1. Pt3Al7 [Im-3m], -3% biaxial strain in the (110) plane, other dimensions held: LDA calculated band gap 0.00 eV
2. Li2AgSb [Fm-3m]: PBEsol calculated band gap 0.00 eV
3. WSnS4 [P-6m2], +2.4% biaxial strain in the (0001) plane, other dimensions held: PBE+D3(BJ) calculated band gap 0.00 eV
4. NaLiTa2O6 [R32]: PBE calculated band gap 3.06 eV
5. SSeI4 [Cmmm], at 2 GPa: PBE0@PBE calculated band gap 1.64 eV
6. Mn4HgPb [P-6m2], +2.4% biaxial strain in the (10-10) plane, other dimensions held: PBEsol calculated band gap 0.00 eV
7. BAlAs2 [P3m1]: GW (G₀W₀@PBE) (remark: doubtful: the step to a band edge, which was taken from another method's bands, may not hold here) calculated band gap 0.85 eV
8. InGa2AlSb4 [R3m], +3% biaxial strain in the (0001) plane: optB88-vdW calculated band gap 0.00 eV
9. AsI3 (arsenous iodide), freestanding sheet: PBEsol calculated band gap 2.23 eV
10. Ge2BiGaS5 [P3m1], at 3 GPa: LDA calculated band gap 0.00 eV
11. hexagonal diamond elemental silicon [P63/mmc]: optB86b-vdW calculated band gap 0.46 eV [experiment: band gap = 1.2 eV (4-layer polytype, optical transmission)]
12. Zr3Hf2O10 [C2/m]: SCAN calculated band gap 4.04 eV